When CrPt2Al4 (C2/m, monoclinic) is calculated with PBEsol, the cell length a is 7.338 Å, the cell length b is 4.238 Å and the length of lattice vector c is 7.233 Å.
When CsSbF4 (C2) is calculated with HSE06, the cell length a is 8.208 Å, the cell length b is 5.112 Å, the length of lattice vector c is 6.989 Å, the density is 3.938 g/cm³, the average nearest-neighbor distance is 2.164 Å and the β (conventional cell) is 108.0 degrees.
We ran r²SCAN+rVV10 on TaW2MoSe8 (P-6m2) and found that its cell length a is 3.342 Å and its length of lattice vector c is 26.09 Å.
We ran r2SCAN on C incorporated on the N sublattice (CN) (site 3 of 5) in Ga5AlN5As (Cm, monoclinic) (1/15 substitution) and found that its cell length a is 12.30 Å, its cell length b is 3.251 Å, its length of lattice vector c is 7.977 Å, its avg. dopant–NN distance (4 neighbors) is 1.947 Å and its volume change per atom is 0.007 %.
When NiBi2O6 (P42/mnm, tetragonal) is calculated with PBEsol, the cell length a is 4.804 Å, the length of lattice vector c is 9.772 Å, the density is 8.434 g/cm³, the average nearest-neighbor distance is 1.991 Å and the shortest interatomic distance is 1.933 Å.
When ZnTiF6 (Fm-3m, cubic) is calculated with r2SCAN, the cell length a is 7.767 Å.
When CoPt2Al4 (C2/m) is calculated with r2SCAN, the cell length a is 7.211 Å, the cell length b is 4.170 Å, the length of lattice vector c is 7.194 Å, the density is 9.074 g/cm³, the average nearest-neighbor distance is 2.531 Å and the mean Co–neighbor distance (14 nearest neighbors) is 2.721 Å.
When YCuSe2 (trigonal, P-3) is measured, the density is 5.57 g/cm³ (X-ray). When YCuSe2 (P3m1, trigonal) is calculated with HSE06, the cell length a is 4.091 Å, the length of lattice vector c is 6.444 Å, the density is 5.519 g/cm³, the average nearest-neighbor distance is 2.540 Å and the shortest interatomic distance is 2.438 Å.
When MgZr2 (C2/m) is calculated with r2SCAN, the cell length a is 5.608 Å, the cell length b is 3.239 Å, the length of lattice vector c is 7.992 Å, the density is 4.864 g/cm³, the average nearest-neighbor distance is 3.132 Å and the β (conventional cell) is 103.5 degrees.
When Hf incorporated on the Zr sublattice (HfZr) in ZrNb3Fe8 (R3m, rhombohedral) (1/4 substitution) is calculated with r2SCAN, the cell length a is 4.908 Å, the length of lattice vector c is 24.08 Å, the avg. dopant–NN distance (16 neighbors) is 2.917 Å and the volume change per atom is -0.205 %.
Experimentally, Y2CuO4 (I4/mmm) has a = 3.86, c = 11.72 Å (powder, X-ray diffraction). When Y2CuO4 (I4/mmm, tetragonal) is calculated with PBEsol, the cell length a is 3.822 Å, the length of lattice vector c is 11.56 Å, the density is 6.003 g/cm³, the average nearest-neighbor distance is 2.091 Å and the mean Y–neighbor distance (4 nearest neighbors) is 2.225 Å.
We ran r2SCAN on Ti substituting for Nb (site 1 of 4) in Nb2W2CN3 (P3m1) (8.33% Ti) and found that its cell length a is 2.919 Å, its length of lattice vector c is 22.84 Å, its avg. dopant–NN distance (6 neighbors) is 2.215 Å and its volume change per atom is -0.488 %.